Crystal & Symmetry & System & Method & Remark & Result & expt. \\
\hline
AlNbC & R3m & - & PET-MAD-S 1.6 (machine-learned potential) & without LO-TO splitting & highest Γ-point phonon frequency 623 cm⁻¹ & - \\
LaIn2 & P63/mmc & - & r²SCAN & doubtful & density of states within about 0.2 eV of the Fermi energy 0.551 states/eV per atom & - \\
NaTaN$_{2}$ & R$\bar{3}$m & - & PBE0@PBE & - & computed E$_{g}$^dir 3.735 eV & - \\
YCo$_{2}$Ge$_{2}$ & I4/mmm & - & GGA-PBEsol & - & ρ$_{calc}$ 7.664 g/cm3; average distance from each atom to its closest neighbor 2.451 Å; length of lattice vector a 3.903 Å; unit-cell parameter c 10.01 Å; average distance from the Ge site to its 4 nearest neighbors 2.304 Å & a = 3.97, c = 10.06 Å (ThCr2Si2-type tetragonal, 300 K, powder x-ray diffraction) \\
AuAg2Pd & P-6m2 & - & AM05 & doubtful: it includes the strain energy of another functional's geometry & ΔH$_{f}$ 0.0 eV per atom & - \\
Hf$_{2}$Ge & I4/mcm & external pressure of 9 GPa & GGA-PBEsol & - & out-of-plane (c-axis) ρλ product 10.46 10⁻¹⁶ Ω m² & - \\
Ruddlesden-Popper Ba$_{2}$SnO$_{4}$ & - & uniaxial strain ∥ [001]: +0.8% & GGA-PBEsol & - & electron effective mass m* 0.38 m_e & - \\
GaBP$_{2}$ & P3m1 & - & HSE06@PBE & - & computed energy band gap 1.0 eV & - \\
rock-salt NaBr & Fm$\bar{3}$m & - & GGA-PBEsol & - & volume 26 Å3/atom & volume = 26.65 Å³/atom (305 K, diffraction) \\
B$_{2}$PSb & R3m & (0001) biaxial strain, ε = +3% & GGA-PBEsol & - & elastic stiffness coefficient c$_{33}$ 290.4 GPa; elastic stiffness coefficient c$_{44}$ 96.37 GPa; energy difference ΔE with respect to the unstrained lattice 24.66 meV atom⁻¹; average in-plane stress (tensile positive) 8.508 GPa; Poisson's ratio (Voigt–Reuss–Hill average) 0.135; longitudinal sound speed in the polycrystalline material 7.097 km/s & - \\
ordered Cs$_{0.25}$Rb$_{0.75}$I & Pm$\bar{3}$m & - & DFT-LDA & - & bulk modulus K 15 GPa & - \\
LuAuGe & P6$_{3}$mc & (0001) biaxial strain, ε = +3% & GGA-PBEsol & - & volume 20 Å3/atom & unstrained LuAuGe (P63mc): volume = 19.68 Å³/atom (diffraction) \\